Calculated properties

Task: estimate the r²SCAN+U result for CePb2RbCl8 (space group P2/m).
Answer: average volume per atom 34.1 Å³ per atom

Task: estimate the r²SCAN result for perovskite KMgF3 (space group Pm-3m).
Answer: shear modulus 51.5 GPa, modulus of elasticity 127 GPa, negative ratio of transverse to axial strain 0.23, crystallographic density D$_x$ 3.17 g cm⁻³, modulus of hydrostatic compression 78.1 GPa and Ranganathan–Ostoja-Starzewski anisotropy index 0.01
Experimentally, it has a shear modulus of 48.75 GPa (cubic perovskite, 293 K, Hill average of single-crystal elastic constants, ultrasonic pulse), a Poisson's ratio of 0.233 (perovskite, single crystal, 293 K, Hill average of single-crystal constants, ultrasonic pulse), a density of 3.188 g/cm³ (cubic perovskite, 293 K, X-ray density) and a bulk modulus of 75 GPa (cubic perovskite, adiabatic).

Q: What does r²SCAN give for tetragonal BaAu$_2$Ge$_2$ (space group I4/mmm, No. 139)?
A: The elastic stiffness constant C$_{11}$ is 102 GPa, the elastic stiffness constant C$_{12}$ is 46.7 GPa, the elastic stiffness constant C$_{13}$ is 55.2 GPa, the elastic stiffness constant C$_{33}$ is 93.6 GPa, the elastic stiffness constant C$_{44}$ is 33.3 GPa and the elastic stiffness constant C$_{66}$ is 17.4 GPa.

Task: estimate the r²SCAN result for monoclinic AgSi$_2$BO$_6$ (space group C2/c, No. 15).
Answer: 2p orbital population per O atom (occupied states) 5.1 and mean energy of the filled oxygen 2p states measured from the valence band edge -4.59 eV

Q: What does r²SCAN give for monoclinic La$_2$Pd$_2$In$_3$ (space group C2/m, No. 12)?
A: The reflectivity at 450 nm is 50 %, the reflectivity at 550 nm is 55 %, the reflectivity at 633 nm is 60 % and the reflectivity at 650 nm is 60 %.

Q: What does r²SCAN give for hexagonal CaNi$_6$Ga$_4$ (space group P$\bar{6}$m2, No. 187)?
A: The reflectivity at 450 nm is 49 %, the reflectivity at 550 nm is 57 %, the reflectivity at 633 nm is 59 % and the reflectivity at 650 nm is 60 %.

Task: estimate the r²SCAN result for trigonal K$_3$IrO$_5$ (space group P3$_1$21, No. 152).
Answer: average volume per atom 17.3 Å³ per atom

Q: What does r²SCAN+rVV10 give for monoclinic C$_{22}$H$_{14}$ (space group P2$_1$, No. 4)?
A: The electron DOS effective mass is 3.9 m₀, the effective density of states at the conduction band edge at room temperature is 1.9e+20 per cm³, the ΔE to next CB is 0.00 eV, the effective hole mass is 2.0 m₀, the m$_h$* (DOS) is 2.1 m₀ and the effective valence band density of states (300 K) is 7.7e+19 per cm³.

Task: estimate the r²SCAN result for cubic Gd$_4$RhCd (space group F$\bar{4}$3m, No. 216).
Answer: gadolinium 5d density of states at the Fermi energy per eV per gadolinium atom 0.61, gadolinium 4f density of states at the Fermi energy per eV per gadolinium atom 0.021, rhodium 4d density of states at the Fermi energy per eV per rhodium atom 0.13 and cadmium 4d density of states at the Fermi energy per eV per cadmium atom 0.010

Task: estimate the r²SCAN+U result for YBi2NiO6 (space group R3).
Answer: electron mass m* in the basal (ab) plane 12 m₀

Q: What does r²SCAN give for tetragonal Ag$_2$ZnAl (space group P4/mmm, No. 123)?
A: The silver 4d density of states at the Fermi energy per eV per silver atom is 0.030, the zinc 3d density of states at the Fermi energy per eV per zinc atom is 0.003 and the aluminum 3p density of states at the Fermi energy per eV per aluminum atom is 0.26.

Q: What does r²SCAN+rVV10 give for orthorhombic GaH$_2$Cl$_3$ (space group Cmcm, No. 63)?
A: The m$_e$* is 0.96 m₀.

Q: What does r²SCAN give for orthorhombic ordered Mg$_{0.5}$Zn$_{0.5}$Al$_2$ (space group Cmc2$_1$, No. 36)?
A: The Re(ε) at 633 nm is -40 and the ε″(633 nm) is 30.

Q: What does r²SCAN+rVV10 give for orthorhombic Ba$_3$GeO (space group Imma, No. 74)?
A: The calculated band gap is 0.19 eV.
As measured, Ba3GeO (orthorhombic inverse perovskite, Pnma) has a band gap of 0.58 eV (ceramic, 300 K, diffuse reflectance).

Task: estimate the r²SCAN result for tetragonal Pd$_5$SnSb (space group P4/mmm, No. 123).
Answer: unscreened Drude plasma frequency ħω_p 4.41 eV, smallest principal value of unscreened ħω_p 4.19 eV, plasmonic quality factor −ε$_1$/ε$_2$ at 633 nm 0.63, α$_s$ (opaque sample) 36 %, daylight transmittance of a 10 nm film 27 % and hyperbolic spectral bandwidth Δ(ħω) 0.00 eV

Q: What does r²SCAN give for tetragonal Nb$_6$CrRh (space group I4/mmm, No. 139)?
A: The unscreened Drude plasma frequency ħω_p is 5.35 eV, the smallest principal value of unscreened ħω_p is 4.11 eV, the lowest plasmon excitation energy is 11.54 eV, the plasmonic quality factor −ε$_1$/ε$_2$ at 633 nm is 0.44, the α$_s$ (opaque sample) is 31 % and the daylight transmittance of a 10 nm film is 17 %.

Q: What does r²SCAN give for orthorhombic BaB$_4$O$_7$ (space group Pmn2$_1$, No. 31)?
A: The electron DOS effective mass is 2.2 m₀, the effective density of states at the conduction band edge at room temperature is 8.2e+19 per cm³, the ΔE to next CB is 0.08 eV, the effective hole mass is 5.1 m₀, the m$_h$* (DOS) is 11 m₀ and the effective valence band density of states (300 K) is 9.2e+20 per cm³.

Q: What does r²SCAN give for AuCo2Te4 (space group Fd-3m)?
A: The electric field gradient V$_{zz}$ at Co is -1.24 ×10²¹ V/m², the Co-site field-gradient asymmetry parameter is 0.00, the magnitude of the Co quadrupole coupling constant is 12.6 MHz, the highest ν$_{NQR}$(Co) is 2.70 MHz, the electric field gradient V$_{zz}$ at Au is 0.00 ×10²¹ V/m² and the electric field gradient V$_{zz}$ at Te is 12.5 ×10²¹ V/m².

Q: What does r²SCAN give for monoclinic SmCH (space group C2/m, No. 12)?
A: The samarium 5d density of states at the Fermi energy per eV per samarium atom is 0.42, the carbon 2p density of states at the Fermi energy per eV per carbon atom is 0.18 and the hydrogen 1s density of states at the Fermi energy per eV per hydrogen atom is 0.012.

Q: What does r²SCAN give for Nb12RhSn3 (space group Pmmm)?
A: The Drude plasma energy ħΩ_p is 2.25 eV, the Fermi velocity v$_F$ (rms) is 2.07 ×10⁵ m/s, the ρ$_{0λ}$ product is 22.2 ×10⁻¹⁶ Ω m², the lowest free-carrier plasma energy is 1.89 eV, the plasma frequency along the direction where it is highest is 2.44 eV and the ρ × λ (best axis) is 19.0 ×10⁻¹⁶ Ω m².

Q: What does r²SCAN give for orthorhombic La$_3$Pt$_2$Si$_3$ (space group Cmcm, No. 63) (remark: metallic, and in good metals electrons carry most of the heat)?
A: The bulk-to-shear modulus ratio is 2.04, the P-wave velocity V$_P$ is 4.30 km/s, the shear-wave speed c$_s$ is 2.34 km/s, the Debye sound velocity v$_D$ is 2.61 km/s, the θ$_D$ is 272 K and the amorphous limit of the lattice thermal conductivity is 0.61 W/m·K.

Task: estimate the r²SCAN+rVV10 result for Ta2WSeS5 (space group Cm).
Answer: Drude plasma energy ħΩ_p 2.81 eV, Fermi velocity v$_F$ (rms) 3.38 ×10⁵ m/s, ρ$_{0λ}$ product 21.4 ×10⁻¹⁶ Ω m², lowest free-carrier plasma energy 0.43 eV, plasma frequency along the direction where it is highest 3.49 eV and ρ × λ (best axis) 14.1 ×10⁻¹⁶ Ω m²

Q: What does r²SCAN give for orthorhombic LaRhAl$_2$ (space group Cmcm, No. 63)?
A: The hyperbolic spectral bandwidth Δ(ħω) is 0.00 eV and the mean interband ε″ (800–2500 nm) is 32.

Q: What does r²SCAN+rVV10 give for Nb2NiTe5 (space group Cmcm)?
A: The Im ε$_{inter}$ at ħω = 0.5 eV is 15, the Im ε$_{inter}$ at ħω = 0.75 eV is 9.3, the Im ε$_{inter}$ at ħω = 1 eV is 19, the Im ε$_{inter}$ at ħω = 1.25 eV is 20, the Im ε$_{inter}$ at ħω = 1.5 eV is 18 and the Im ε$_{inter}$ at ħω = 2 eV is 15.